Heusler Co<sub>2</sub>MnSi [No. 225]
functional: LDA
magnetization M: 1.25 μB/atom
lab value: saturation moment per atom = 1.225 μB

tetragonal dimanganese antimonide
functional: revPBE
magnetization M: 0.42 μB/atom
lab value: saturation moment per atom = 0.553 μB (polycrystal, SQUID magnetometry)

Heusler Co2FeGe [Fm-3m]
functional: r2SCAN0
magnetization M: 1.50 μB/atom
lab value: net moment = 1.44 μB/atom

MoF5 [C2/m]
functional: B3LYP
remark: it relaxed far from the starting structure
magnetization M: 0.00 μB/atom

Tl<sub>2</sub>CeP<sub>2</sub>S<sub>7</sub> [No. 14]
functional: rev-vdW-DF2
magnetization M: 0.08 μB/atom

Fe<sub>7</sub>C<sub>3</sub> [No. 62]
functional: B3LYP
remark: it relaxed far from the starting structure; in its own antiferromagnetic order
magnetization M: 0.00 μB/atom

CaCu5-type lanthanum pentanickel
functional: revTPSS
magnetization M: 0.25 μB/atom

Pd2Si [P-62m]
functional: HSE06
magnetization M: 0.07 μB/atom

Sc<sub>3</sub>CrO<sub>6</sub> [No. 148]
functional: SCAN
magnetization M: 0.30 μB/atom

hexavanadium tridecaoxide [No. 12]
functional: HSE06
magnetization M: 0.21 μB/atom

CoPt3 [Pm-3m]
functional: vdW-DF-cx
magnetization M: 0.71 μB/atom
lab value: saturation moment per atom = 0.61 μB

orthoferrite ytterbium ferrite [No. 62]
functional: r2SCAN+D3
remark: in its own antiferromagnetic order
magnetization M: 0.00 μB/atom
lab value: saturation moment per atom = 0.009 μB (orthoferrite, in a saturating field, weak ferromagnetic moment of canted antiferromagnet)

Rh2Si [Pnma]
functional: BLYP
magnetization M: 0.00 μB/atom

L21 Co<sub>2</sub>MnGe
functional: vdW-DF-cx
magnetization M: 1.25 μB/atom
lab value: saturation moment per atom = 1.23 μB (Heusler)

D022 VNi<sub>3</sub>
functional: r2SCAN
magnetization M: 0.00 μB/atom

K<sub>2</sub>EuGeSe<sub>5</sub> [No. 14]
functional: AM05
remark: in its own antiferromagnetic order
magnetization M: 0.00 μB/atom

CeRhAs [No. 62]
functional: vdW-DF3-opt2
magnetization M: 0.00 μB/atom

green phase BaSm<sub>2</sub>CuO<sub>5</sub>
functional: r2SCAN+D3
remark: in its own antiferromagnetic order; 4f moments left out
magnetization M: 0.00 μB/atom

BaCoF<sub>4</sub> [No. 36]
functional: PBE
remark: in its own antiferromagnetic order
magnetization M: 0.00 μB/atom

EuF3 [Pnma]
functional: r2SCAN+rVV10
magnetization M: 1.50 μB/atom

alpha-VIr
functional: r2SCAN0
remark: in its own antiferromagnetic order
magnetization M: 0.00 μB/atom

cubic GaMo<sub>4</sub>S<sub>8</sub>
functional: LAK
magnetization M: 0.08 μB/atom

mullite-type Bi<sub>2</sub>Fe<sub>4</sub>O<sub>9</sub>
functional: revTPSS
remark: in its own antiferromagnetic order
magnetization M: 0.00 μB/atom

o-terbium manganite
functional: r2SCAN0
remark: in its own antiferromagnetic order; 4f moments left out
magnetization M: 0.00 μB/atom

GdCd<sub>4</sub>O(BO<sub>3</sub>)<sub>3</sub> [No. 8]
functional: r2SCAN0
remark: in its own antiferromagnetic order
magnetization M: 0.00 μB/atom

double perovskite Ba₂CoWO₆
functional: HSE06
magnetization M: 0.30 μB/atom
lab value: saturation moment per atom = 0.21 μB (in a saturating field, 1.6 K, pulsed-field magnetization)

spinel CuRh2S4 [Fd-3m]
functional: PBE
magnetization M: 0.00 μB/atom

full-Heusler Pd<sub>2</sub>HfIn
functional: HSE06+D3
magnetization M: 0.00 μB/atom

rock-salt NbC [Fm-3m]
functional: HSE06
magnetization M: 0.00 μB/atom

C14 ScFe2 [P63/mmc]
functional: B3LYP
magnetization M: 1.30 μB/atom
lab value: net moment = 0.773 μB/atom (at 4 K, from magnetisation isotherms, on a powder)

delta-TiH2 [Fm-3m]
functional: vdW-DF2
magnetization M: 0.03 μB/atom

ZrAu<sub>2</sub> [No. 139]
functional: r2SCAN
magnetization M: 0.10 μB/atom